Simulation summary

At the B3LYP level, SnGe3Te4 [Pmmm] (at 1 GPa) shows a theoretical smallest direct gap of 0.513 eV.

According to HSE06 hybrid DFT, O₃Pt₅S₅ [Cm, no. 8] has a theoretical smallest direct gap of 1.054 eV.

According to OFR2, silver selenide [Cmcm, no. 63] has a theoretical smallest direct gap of 0.687 eV. Measurements on Ag2Se (β, orthorhombic, P212121) find a band gap of 0.15 eV (bulk).

At the evGW0@r2SCAN level, Cd₄PbS₅ [R3m, no. 160] shows a theoretical smallest direct gap of 2.321 eV.

According to HSEsol, CdP₂Rb₂Sr [P4̄m2, no. 115] has a theoretical smallest direct gap of 1.428 eV.

At the DD-RSH-CAM level, ZnSe [P42/mnm] (-0.75% biaxial strain in the (100) plane) shows a theoretical smallest direct gap of 2.977 eV. When unstrained ZnSe (F-43m) is measured, the band gap is 2.8 eV (0 K).

According to WC, CsCl-type strontium selenide [Pm3̄m, no. 221] has a theoretical smallest direct gap of 1.245 eV. When SrSe (phase not stated) is measured, the smallest direct gap is 4.47 eV (2 K, at X).

According to r2SCAN meta-GGA, CdSSeZn [P6₃mc, no. 186] has a theoretical smallest direct gap of 1.665 eV. In the lab, Cd0.5Zn0.5S0.5Se0.5 (wurtzite, P63mc) shows a band gap of 2.45 eV (film, 300 K, optical transmission).

According to r2SCAN+D3(BJ), C₁₆H₃₀Si₂ [P1̄, no. 2] (at p = 1.5 GPa) has a theoretical smallest direct gap of 3.886 eV.

According to HSE06+D3(BJ), C₃₄H₂₈N₄ [C2/m, no. 12] (at p = 1.5 GPa) has a theoretical smallest direct gap of 1.667 eV.

According to HSE06 hybrid DFT, Sr3HfTiO7 [I4mm] has a theoretical smallest direct gap of 3.650 eV.

According to DFT (PBEsol), Cs₂H₂Te [C2/c, no. 15] (under biaxial strain of +1% in the (010) plane) has a theoretical smallest direct gap of 2.890 eV.